At the DD-RSH-CAM level, BeCdSi2P4 in I-4 shows a theoretical band gap energy Eg from DD-RSH-CAM of 2.07 eV. According to DD-RSH-CAM, orthorhombic magnesium germanium nitride (atoms: as cut) has a theoretical band gap energy Eg from DD-RSH-CAM of 4.89 eV. As measured, MgGeN2 (Pna21) has a band gap of 4.28 eV (film, optical transmittance). At the DD-RSH-CAM level, dolomite-type SrSn(BO3)2 in R-3 shows a theoretical band gap energy Eg from DD-RSH-CAM of 8.01 eV. According to DD-RSH-CAM, zinc-blende indium(III) antimonide has a theoretical band gap energy Eg from DD-RSH-CAM of 0.68 eV. When it is measured, the band gap is 0.18 eV (cubic, 300 K). At the DD-RSH-CAM level, AgMgGaTe3 in C222_1 shows a theoretical band gap energy Eg from DD-RSH-CAM of 2.36 eV. At the DD-RSH-CAM level, RbAlSi3O8 in P-1 shows a theoretical band gap energy Eg from DD-RSH-CAM of 9.89 eV. At the DD-RSH-CAM level, K2HgO2 in I4/mmm shows a theoretical band gap energy Eg from DD-RSH-CAM of 5.32 eV. At the DD-RSH-CAM level, Ca3Si2P4 in P2_1/c shows a theoretical band gap energy Eg from DD-RSH-CAM of 1.64 eV. According to DD-RSH-CAM, CsHg2Br5 in P21/m has a theoretical band gap energy Eg from DD-RSH-CAM of 4.19 eV. According to DD-RSH-CAM, Zn2GaO2N in Cmc21 has a theoretical band gap energy Eg from DD-RSH-CAM of 3.15 eV. At the DD-RSH-CAM level, MgZn7O8 in P3m1 shows a theoretical band gap energy Eg from DD-RSH-CAM of 4.34 eV. At the DD-RSH-CAM level, double perovskite calcium orthotellurate shows a theoretical band gap energy Eg from DD-RSH-CAM of 7.62 eV. At the DD-RSH-CAM level, HgBeS2 in I-42d shows a theoretical band gap energy Eg from DD-RSH-CAM of 2.99 eV. At the DD-RSH-CAM level, Ge3N4 in P31c shows a theoretical band gap energy Eg from DD-RSH-CAM of 4.55 eV. At the DD-RSH-CAM level, ZnIn2GeN4 in I-42m shows a theoretical band gap energy Eg from DD-RSH-CAM of 1.69 eV. According to DD-RSH-CAM, zinc-blende CdTe in F-43m has a theoretical band gap energy Eg from DD-RSH-CAM of 1.97 eV. Experimentally, it has a band gap of 1.49 eV (300 K). At the DD-RSH-CAM level, InSiS3 in P-31m shows a theoretical band gap energy Eg from DD-RSH-CAM of 2.47 eV. According to DD-RSH-CAM, Mg2SeS in R-3m has a theoretical band gap energy Eg from DD-RSH-CAM of 3.40 eV. At the DD-RSH-CAM level, double perovskite strontium aluminum tantalate shows a theoretical band gap energy Eg from DD-RSH-CAM of 6.58 eV. According to DD-RSH-CAM, Mg3Te2Se in Cc (against: CdTe) has a theoretical band gap energy Eg from DD-RSH-CAM of 3.88 eV. At the DD-RSH-CAM level, SiSeS in P2_1/c shows a theoretical band gap energy Eg from DD-RSH-CAM of 4.21 eV. At the DD-RSH-CAM level, pyrite-type magnesium ditelluride shows a theoretical band gap energy Eg from DD-RSH-CAM of 2.01 eV. At the DD-RSH-CAM level, chalcopyrite copper aluminium diselenide in I-42d shows a theoretical band gap energy Eg from DD-RSH-CAM of 3.08 eV. In experiments on it, the band gap is 2.72 eV (298 K, direct). At the DD-RSH-CAM level, MgSnAsP in I2_12_12_1 shows a theoretical band gap energy Eg from DD-RSH-CAM of 2.05 eV.